Calculated properties

formula & space group & method & remark & formation energy per atom [eV/atom] & lab value \\
\hline
LaBaSi₂ & Cmcm & HSE06 & - & -0.7 & - \\
V₃GeS₈ & Immm & r²SCAN & - & -0.7 & - \\
Al₂In₂Sb₃As & R3m & MS0 & - & -0.2 & - \\
HfSc₂Te₄ & Cmmm & PBEsol & - & -1.1 & - \\
In2Ge2ScGaS6 & C2 & TM & doubtful: it includes the strain energy of another functional's geometry & -0.7 & - \\
AgCu₂Ir₃Sc₆ & Immm & r2SCAN+SOC & - & -0.7 & - \\
Au₂Ag₂CsRbP₂ & C2 & AM05 & - & -0.3 & - \\
CuNa₄RbO₂Se & P4/mmm & HSE06 & - & -1.1 & - \\
V₄B₂SnGe & P6̄m2 & SCAN & - & -0.3 & - \\
Mg2Rh4GaSi & P4/mmm & MACE-MPA-0 (machine-learned potential) & - & -0.7 & - \\
Na₄Rb₂KCsTe₄ & I4mm & PBEsol & - & -1.0 & - \\
PtPd2In3 & P4/mmm & r²SCAN & - & -0.5 & - \\
Ga₄PAs₂Sb & I4̄ & PET-OMAD-S (machine-learned potential) & - & -0.3 & - \\
AlCuAgIr & F4̄3m & LDA & - & -0.2 & - \\
Sn₂CdO₅ & Cmcm & HSE06 & - & -1.5 & - \\
ZnIr2Sn2 & P-3m1 & vdW-DF-cx & - & -0.2 & - \\
RhNaRb₂I₂Br₄ & C2/m & optB88-vdW & - & -1.4 & - \\
GaIn₅Ba₄Si₂ & Imm2 & r²SCAN & - & -0.5 & - \\
Ag₂Te₂Se & C2/m & optB88-vdW & - & 0.0 & - \\
Al₄CdSb₄S & R3m & r²SCAN & - & -0.4 & - \\
MgGe₅ & P6̄2m & r²SCAN & - & 0.4 & - \\
AlTi & Pnma & r2SCAN-L & - & -0.4 & AlTi (P4/mmm): formation enthalpy -72.81 kJ/mol \\
HgNaRbF₆ & P312 & WC & doubtful: it includes the strain energy of another functional's geometry & -1.7 & - \\
InAlAg₂ & R3m & HSE06 & doubtful: it includes the strain energy of another functional's geometry & 0.0 & - \\